First-principles data

According to HSEsol, the (010) ordered Al0.25Ga0.75N surface (Cm) (4.7 Å thin film) has a computed electronic band gap of 2.68 eV. In the lab, Al0.25Ga0.75N (alloy, P63mc) shows a band gap of 3.95 eV (film, 106 nm, 300 K, spectroscopic ellipsometry).

According to r2SCAN, Cd1 O1 (P42/mmc) has an average volume per atom of 16.0 Å3/atom. Experimentally, Cd1 O1 (Fm-3m) has a volume of 12.95 Å³/atom (diffraction).

At the rev-vdW-DF2 level, mercury incorporated on the indium sublattice in Cd1 In2 O6 Sn1 (P-3m1) (12.5% Hg doping) (remark: doubtful) shows a total magnetic moment per cell of 1.063 Bohr magnetons and a largest on-site spin moment of 0.135 Bohr magnetons.

At the PBEsol level, Co3 Li2 Nb1 O8 (R-3m) shows a unit cell dimension a of 5.769 Å and a lattice constant c of 13.80 Å.

According to r2SCAN+rVV10, Al2 B12 C1 N13 (P1) (intermediate pair configuration) (remark: doubtful: it includes the strain energy of another functional's geometry) has an energy of the pair relative to the two isolated defects of -0.378 eV.

At the PW91 level, the (10-10) surface of hcp Ru (P63/mmc) (9.3 Å film) shows an electronic DOS in a window of about ±0.2 eV centered on the Fermi energy of 1.327 states/eV per atom.

According to PBE, ordered W0.25Mo0.75N (P-3m1) has a unit cell dimension a of 2.857 Å and a lattice constant c of 11.46 Å.

According to PBEsol, the (110) surface of Sc2GaN3 (I4/mmm) (4.4 Å film) has a valence band maximum below the vacuum level of 3.84 eV.

According to MACE-MPA-0 (machine-learned potential), the (110) surface of Ti2RuCu (P4/mmm) (8.6 Å film) has a specific surface energy of 1.89 J/m2.

At the PET-OMat-S (machine-learned potential) level, the (11-20) surface of GaAlSb2 (R3m) (6.6 Å film) shows a specific surface energy of 0.51 J/m2.

According to PBEsol, the (11-20) ordered ZnS0.8Se0.2 surface (R3m) (5.7 Å thin film) has a valence band maximum below the vacuum level of 6.02 eV.

According to PBEsol, the (010) Ga-I surface (15.3 Å thin film) has a mean nearest-neighbour (NN) spacing of 2.580 Å, a height difference between the highest and lowest nuclei in the film of 13.53 Å and a shortest interatomic contact of 2.530 Å.

According to LDA (VWN), antimony incorporated on the germanium sublattice in Ca1 Ge1 Si1 (R3m) (25% Sb doping) has an electronic DOS in a window of about ±0.4 eV centered on the Fermi energy of 0.348 states/eV per atom.

According to HSE06@PBE, SnSi2Ge3 (I-4m2) has a computed direct gap E_g,dir of 0.809 eV.

According to PBEsol, neutral selenium on the sulfur site in a sheet of B6 C3 S2 Se1 (supercell size: 36 atoms) (remark: doubtful) has a valence band maximum below the vacuum level of 4.66 eV.

According to r2SCAN+rVV10, 2H-WTe2 (remark: doubtful) has a hole effective mass m_h* harmonically averaged over directions of 0.468 mₑ.

According to PBEsol, a neutral native copper interstitial in Al2 Cu1 (P-3m1) (in-plane biaxial strain of +2%, (0001) orientation (pseudocubic {111}), 27-atom simulation cell, Al-rich growth conditions) (remark: doubtful) has a formation enthalpy of 1.60 eV.

At the r2SCAN+rVV10 level, Cl1 I1 La10 Sn6 (P-31m) (remark: doubtful: it includes the strain energy of another functional's geometry) shows a formation energy of -1.16 eV atom⁻¹.

At the PBEsol level, the (110) Al2 Cu1 Ru1 surface (P4/mmm) (10.7 Å thin film) (remark: doubtful: it includes the strain energy of another functional's geometry) shows a specific surface energy of 1.82 J/m2.

At the HSE06@PBE level, a 2D form of Mo3 S4 Se2 (P1) (2-layer-thick film) (remark: doubtful) shows an electron affinity χ of 3.77 eV.

At the r2SCAN level, tungsten incorporated on the titanium sublattice in Ir2 Ti1 Zn1 (Fm-3m) (7.69% W doping) (remark: doubtful) shows an electronic DOS in a window of about ±0.4 eV centered on the Fermi energy of 0.261 states/eV per atom.

At the PBE level, Ga3 N1 P2 (Cc) shows a mean N–neighbor distance (4 nearest neighbors) of 2.027 Å.

According to LDA, a film with its surfaces parallel to the (001) planes of V1 W2 (film thickness ~13 Å, {110}-oriented with respect to the parent cubic axes, Mo in place of the outermost W) has a vacuum work function of 4.82 eV.

At the r2SCAN+rVV10 level, Nb substituting for Ti in TiSiO4 (Cmmm) (1 in 4) (remark: doubtful: it includes the strain energy of another functional's geometry) shows a substitution energy E_sub of 1.57 eV.

According to PBE+D3(BJ), V substituting for Zr in Ti2ZrS6 (P-3m1) (1 in 4) has a unit cell dimension a of 3.419 Å, a lattice constant c of 16.61 Å, an average distance from the impurity site to the 6 nearest atoms of 2.388 Å and an atomic volume change ΔΩ/Ω_0 of -2.867 %.

At the PET-OMAD-S+D3(BJ) (machine-learned potential) level, rock-salt AlN shows an average volume per atom of 8.1 Å3/atom. In the lab, AlN (P63mc) shows a volume of 10.43 Å³/atom (diffraction).

According to PBE, As substituting for Al in B2 RuAl (Pm-3m) (1 in 16) (remark: doubtful: it includes the strain energy of another functional's geometry) has a substitution energy E_sub of 0.54 eV.

At the SCC-DFTB (tight binding) level, a neutral native silicon interstitial in Si (R-3m) (in-plane strain: +1% biaxial, plane: (111), cell size: 32 atoms, μ_i = μ_i(pure element)) shows a formation enthalpy of 6.35 eV.

At the PBEsol level, Al1 In1 N1 Sb1 (P3m1) (remark: without LO-TO splitting) shows a highest Γ-point phonon frequency of 658 cm⁻¹.

According to PBE, Nb substituting for Sn in Na6Sn2S7 (C2/c) (1 in 4) has a unit cell dimension a of 9.510 Å, a unit-cell parameter b of 10.72 Å, a lattice constant c of 15.49 Å, an average distance from the impurity site to the 4 nearest atoms of 2.323 Å and an atomic volume change ΔΩ/Ω_0 of -0.263 %.

At the PBEsol level, Ir1 Pd1 Si4 Ti2 (Pm) shows an electronic DOS in a window of about ±0.4 eV centered on the Fermi energy of 0.473 states/eV per atom.

At the PBE level, a sheet of GeTe shows a valence band maximum below the vacuum level of 4.28 eV.